[LDA+SOC] Sr4SeTe3 (space group Cmmm): theoretical band gap = 1.18 eV
[HSE06] BiTaO4 (space group Cmc21): theoretical band gap = 4.13 eV; vs expt.: BiTaO4 (P-1): band gap = 3.06 eV (powder, UV-vis diffuse reflectance)